Within PBE0, Ga2TeSe (space group P-3m1) (+0.75% uniaxial strain along [1-100]) is found to have a calculated direct gap E_g,dir of 1.751 eV. Experiment gives GaTe0.5Se0.5 (alloy, monoclinic, C2/m) a band gap of 1.8 eV (nanostructure, photoluminescence). Within mBJ, Ge₂Sb₂Te₅ (space group Cm) (+3% strain along [001], no Poisson relaxation) (remark: doubtful: the gap is so narrow that the bands may be crossed or inverted) is found to have a calculated direct gap E_g,dir of 0.192 eV. Experiment gives unstrained Ge2Sb2Te5 (hexagonal, P-3m1) an optical gap of 0.5 eV. Within revPBE, ordered Hf₀.₇₅Zr₀.₂₅O₂ (space group P-4m2) (remark: doubtful: it includes the strain energy of another functional's geometry) is found to have an E_f of -3.25 eV atom⁻¹. Within PBE, greenockite (CdS) is found to have a mass density of 4.607 g/cc, an avg. NN distance r_NN of 2.565 angstrom, an a of 4.197 angstrom, a c-axis lattice parameter of 6.828 angstrom and an avg. NN distance at the S site (4 neighbors) of 2.567 angstrom. Experimentally, CdS (P63mc) has a density of 4.826 g/cm³ (hexagonal, single crystal, 298 K) and a = 4.14, c = 6.75 Å (wurtzite). Within optB86b-vdW, Ta₅NbN₆ (space group P-62m) (remark: doubtful: it includes the strain energy of another functional's geometry) is found to have an E_f of -1.37 eV atom⁻¹. Zr₂CO (space group R-3m) was studied in MACE-MPA-0 (machine-learned potential), where its second-order elastic constant C44 equals 98.48 GPa, its Poisson's ratio (Hill) equals 0.303, its polycrystalline longitudinal sound velocity equals 7.227 km s⁻¹, its transverse sound velocity v_t of the polycrystalline aggregate equals 3.839 km s⁻¹ and its Debye temperature derived from elastic moduli equals 547.3 K. Within LDA, NaAgO (space group I4/mmm) (input structure in space group I-4m2) is found to have a total-energy difference E − E_I4/mmm of 0.00 meV/atom. Within PBEsol, Al₂Mo (space group Fm-3m) (in the Al₂Cu lattice) is found to have an electronic density of states near the Fermi level (within about 0.2 eV) of 1.092 states/eV per atom, an average Fermi velocity of 3.586 10⁵ m/s and a spin polarization around the Fermi energy of -9.38 %. Within PBE, EuIr₂Ge₂ (space group I4/mmm) (remark: doubtful) is found to have an electronic density of states near the Fermi level (within about 0.2 eV) of 0.746 states/eV per atom and a spin polarization around the Fermi energy of 57.18 %. Zr₂Ti₂CoPt (space group C2/m) ((100) plane strained biaxially by -2%) was studied in EAM (force field), where its atomic volume equals 17.3 Å^3/atom. ordered PdSi₀.₂₅Ge₀.₇₅ (space group Pm) was studied in PBE, where its mass density equals 8.597 g/cc, its avg. NN distance r_NN equals 2.502 angstrom, its a equals 5.784 angstrom, its b equals 3.555 angstrom, its c-axis lattice parameter equals 6.310 angstrom and its angle β between the conventional lattice vectors a and c equals 90.04 °. ZrHf₂S₆ (space group P-3m1) was studied in PBE+rVV10L, where its hole effective mass (harmonic mean over directions) equals 0.734 m_e. Fe3Co3Pb2C2 (space group P-4m2) was studied in PET-OMat-S (machine-learned potential), where its Debye temperature derived from elastic moduli equals 351.9 K. Within PBEsol, AlBN₂ (space group R3m) (2.5 GPa) is found to have a lowest zone-center optical phonon frequency (negative if imaginary) of 300.3 cm-1, an average high-frequency dielectric constant of 4.869, a directionally averaged long-wavelength refractive index of 2.207 and an extraordinary minus ordinary refractive index of -0.011. CrB (space group Pnma) was studied in MS2 (remark: doubtful: it includes the strain energy of another functional's geometry), where its E_f equals -0.33 eV atom⁻¹. In the lab, CrB (Cmcm) shows a formation enthalpy of -75.31 kJ/mol (298 K). ordered Ge₀.₅Si₂Sn₀.₅C₂ (space group Imm2) ((001) plane strained biaxially by +1%) was studied in PBE, where its a equals 3.153 angstrom, its b equals 18.22 angstrom, its c-axis lattice parameter equals 4.623 angstrom, its mass density equals 4.399 g/cc, its avg. NN distance r_NN equals 2.000 angstrom and its shortest C nearest-neighbour distance equals 1.883 angstrom.